Calculated properties

HSE06 run on barium bromoiodide (space group Pnma) finished: computed band gap = 4.49 eV; vs observed: optical gap = 5.35 eV (exciton peak in VUV luminescence excitation spectrum)
PBEsol run on In2GaAlP2As2 (space group Cm) finished: computed band gap = 0.57 eV
HSE06+D3(BJ) run on Ga2SeS (space group P3m1), +1% strain applied along the [1-100] axis finished: lowest optical phonon at the zone centre (negative if imaginary) = 24.23 cm⁻¹
rVV10 run on InGa2SbTe6 (space group Cm) finished: volume = 32.4 Å³ per atom
HSE06 run on potassium hexafluorostannate (space group P-31m) finished: computed band gap = 7.90 eV
PBEsol run on TaK2FrO4 (space group I-42m) finished: electron effective mass = 0.47 electron masses
HSE06 run on AlYSc2N4 (space group P3m1) finished: computed band gap = 2.82 eV
r2SCAN run on Ba2AgBr5 (space group C2/c) finished: formation energy = -2.14 eV per atom
r2SCAN run on Zn3Pd2NiRh3Al3 (space group Imm2) (remark: doubtful: the cell and its end members may not have kept one structure) finished: energy of mixing from AlRhPdZn and AlRhNiZn in the F-43m structure = 2.522 meV/atom
PBEsol run on Z-phase TaCrN (space group P4/nmm), -0.5% biaxial strain in the (100) plane finished: lowest optical phonon at the zone centre (negative if imaginary) = 108.2 cm⁻¹
r2SCAN run on Mg2In (space group I4/mmm) finished: volume = 22.8 Å³ per atom
PBEsol run on LiGeP (space group R3m) (remark: doubtful: two programs disagree under PBEsol) finished: mean lattice thermal conductivity at 300 K = 3.486 W/(m K), lattice thermal conductivity across the c axis at 300 K = 4.281 W/(m K), mean lattice thermal conductivity at 300 K with a single isotope of each element = 3.544 W/(m K)
r2SCAN run on InIrRuTi (space group F-43m) finished: density of states within about 0.2 eV of the Fermi level = 0.135 states/eV per atom, shear modulus (Hill average) = 108.3 GPa, Young's modulus (Hill average) = 279.9 GPa, elastic constant C11 = 352.0 GPa, elastic constant C12 = 159.9 GPa, elastic constant C44 = 117.4 GPa
r2SCAN+D3(BJ)-ATM run on cadmium metaborate (space group Cccm), +1.6% strain along [100], no Poisson relaxation finished: energy relative to the unstrained cell = 3.605 meV/atom, uniaxial stress, positive in tension = 7.709 GPa
r2SCAN+rVV10 run on Pd (space group R-3m) finished: computed band gap = 0.00 eV; vs observed: Pd (phase not stated): band gap = 0 eV (a metal, no gap)
PET-MAD-S 1.6 (machine-learned potential) run on PtCaF (space group R-3m) finished: bulk modulus = 94 GPa
HISS run on Ga4ReMn3Si4 (space group I4mm) finished: energy of mixing from ReGaSi and MnGaSi in the P4/nmm structure = 12.15 meV/atom
r2SCAN run on AgRu2 (space group P63/mmc) finished: density of states within about 0.2 eV of the Fermi level = 1.062 states/eV per atom, Drude plasma energy (mean over directions) = 6.404 eV, Drude plasma energy (in the basal plane) = 6.930 eV, Drude plasma energy (along c) = 5.194 eV, resistivity times mean free path, ρλ (mean over directions) = 6.324 10⁻¹⁶ Ω m², resistivity times mean free path, ρλ (in the basal plane) = 5.115 10⁻¹⁶ Ω m²
MACE-MPA-0 (machine-learned potential) run on Zn2RhBa (space group R-3m) finished: shear modulus (Hill average) = 17.40 GPa, Young's modulus (Hill average) = 46.55 GPa, elastic constant C11 = 110.8 GPa, elastic constant C12 = 44.63 GPa, elastic constant C13 = 18.35 GPa, elastic constant C33 = 68.07 GPa
MACE-MPA-0 (machine-learned potential) run on Ni5Fe4 (space group I4/mmm) (remark: without LO-TO splitting) finished: highest zone-center phonon = 253 cm⁻¹
LDA run on Ge2As2Te5 (space group P-3m1), biaxial ε∥ = -2.4%, (10-10) plane (remark: without LO-TO splitting) finished: highest zone-center phonon = 193 cm⁻¹
PBEsol run on TiAg2BeS4 (space group I-42m), -3% strain applied along the [100] axis finished: energy relative to the unstrained cell = 1.860 meV/atom, uniaxial stress, positive in tension = -0.983 GPa
BEEF-vdW run on Sc2InAlN4 (space group C2/m), -2.4% uniaxial strain along [100] finished: energy relative to the unstrained cell = 7.141 meV/atom, uniaxial stress, positive in tension = -8.371 GPa
GW (G0W0@r2SCAN) run on Hf2SnSiO8 (space group Cmmm), using the SnGe2SiO8 cell parameters finished: computed smallest direct gap = 4.660 eV
MACE-MPA-0 (machine-learned potential) run on Mo3Nb2Ti (space group Cmm2), biaxial ε∥ = +1.2%, (100) plane finished: lowest optical phonon at the zone centre (negative if imaginary) = 54.45 cm⁻¹
PET-MAD-S 1.6 (machine-learned potential) run on Ca3SbBr3 (space group Pm-3m) finished: longitudinal speed of sound in a polycrystal = 4.144 km/s, transverse speed of sound in a polycrystal = 2.500 km/s, elastic Debye temperature = 258.1 K
HSE06 run on ZnHgTe2 (space group R3m) finished: computed smallest direct gap = 0.781 eV
PET-OMat-S (machine-learned potential) run on AlB4N5 (space group Imm2), at 12 gigapascals finished: mean lattice thermal conductivity at 300 K = 190.0 W/(m K), mean lattice thermal conductivity at 300 K with a single isotope of each element = 214.8 W/(m K)
PBEsol run on Ag2Rb2SeTe (space group P-6m2), biaxial ε∥ = -2%, (10-10) plane finished: volume = 30.3 Å³ per atom
GFN1-xTB (tight binding) run on InGaAsP (space group P-4m2), +0.75% uniaxial strain along [001] finished: volume = 24.6 Å³ per atom
HSE06 run on CsSrH2F (space group P4/mmm), +2% biaxial strain in the (001) plane finished: computed smallest direct gap = 3.823 eV
LDA run on Cd2Zn2SSe2Te (space group Amm2) finished: shear modulus (Hill average) = 21.82 GPa, Young's modulus (Hill average) = 58.44 GPa, highest zone-centre vibration of the computed cell = 260.0 cm⁻¹, energy of mixing from Cd4SSe2Te and Zn4SSe2Te in the Amm2 structure = 15.06 meV/atom, Poisson's ratio (Hill average) = 0.339, longitudinal speed of sound in a polycrystal = 4.013 km/s